Benchmark for paratellurite (TeO2)

### Volume
| source | value | notes |
|---|---|---|
| r2SCAN+D4 | 14.72 Å³/atom | calculated |
| PBEsol | 14.42 Å³/atom | calculated |
| PET-OMat-S (machine-learned potential) | 15.75 Å³/atom | calculated |
| PBE | 15.51 Å³/atom | calculated |
| SevenNet-l3i5 (machine-learned potential) | 15.73 Å³/atom | calculated |
| PET-OMAD-S (machine-learned potential) | 14.5 Å³/atom | calculated |
| revTPSS | 14.7 Å³/atom | calculated |
| MACE-MPA-0 (machine-learned potential) | 16.11 Å³/atom | calculated |
| PBE+D3(BJ) | 14.81 Å³/atom | calculated |
| CHGNet 0.3.0 (machine-learned potential) | 16.01 Å³/atom | calculated |
| PBE+D3 | 15.14 Å³/atom | calculated |
| SevenNet-0 (machine-learned potential) | 15.8 Å³/atom | calculated |
| PET-MAD-S 1.6 (machine-learned potential) | 14.99 Å³/atom | calculated |
| r2SCAN+rVV10 | 14.58 Å³/atom | calculated |
| experiment | 14.70 Å³/atom | diffraction |
| experiment | 14.66 Å³/atom | diffraction |